| Compound | Space group | Case | experiment | Method | Remark | Result |
|---|---|---|---|---|---|---|
| TiRh2 | Pnma | - | - | HSE06 hybrid DFT | - | density of states within about 0.4 eV of the Fermi level 0.409 states/eV per atom |
| HfNbTa2C4 | P-1 | - | - | DFT-LDA | - | density of states within about 0.4 eV of the Fermi level 0.310 states/eV per atom |
| NbW3Mo8 | Cmmm | - | - | r2SCAN meta-GGA | - | density of states within about 0.4 eV of the Fermi level 0.528 states/eV per atom |
| Pd4AgZn5 | P4/mmm | - | - | MS1 | - | density of states within about 0.4 eV of the Fermi level 0.250 states/eV per atom |
| CuAu-type NiPt | - | - | Ni0.5Pt0.5 (alloy, Fm-3m): ordered moment 0.28 μB (for Ni, magnetic diffuse neutron scattering) | r2SCAN meta-GGA | - | density of states within about 0.4 eV of the Fermi level 1.087 states/eV per atom; spin polarisation near the Fermi level -59.84 %; largest spin moment on one atom 0.878 μB |
| CaNiCuSi2 | I-4m2 | neutral copper vacancy (V_Cu), 25-atom cell | - | HISS | - | density of states within about 0.4 eV of the Fermi level 0.355 states/eV per atom |
| FePt2Ni | C2/m | - | - | DFT-LDA | - | density of states within about 0.4 eV of the Fermi level 1.036 states/eV per atom; spin polarisation near the Fermi level -51.45 %; largest spin moment on one atom 3.161 μB |
| Ti4C2AsSe | P-6m2 | neutral selenium interstitial (Se_i), 32-atom cell | - | v2-sregTM | - | density of states within about 0.4 eV of the Fermi level 0.384 states/eV per atom |
| Ti4Ru3 | R-3 | - | - | r2SCAN+SOC | doubtful: the average over energy may be far from the value at the Fermi level itself, and can even change the other way | density of states within about 0.4 eV of the Fermi level 0.654 states/eV per atom |
| Zr2Co3Si5 | C2/c | germanium on the silicon site (Ge_Si) (site 1 of 3), 1 in 20 | - | HSE06 hybrid DFT | - | density of states within about 0.4 eV of the Fermi level 0.210 states/eV per atom; spin polarisation near the Fermi level 1.77 %; net spin moment of the cell 1.869 μB; largest spin moment on one atom 0.724 μB |
| Ta2W2Se5Te3 | P1 | neutral selenium vacancy (V_Se) (site 4 of 5), 24-atom cell | - | rev-vdW-DF2 | - | density of states within about 0.4 eV of the Fermi level 0.442 states/eV per atom |
| InBi2Te4 | R-3m | neutral bismuth interstitial (Bi_i), 28-atom cell | - | r2SCAN+D3(BJ) | - | density of states within about 0.4 eV of the Fermi level 0.240 states/eV per atom |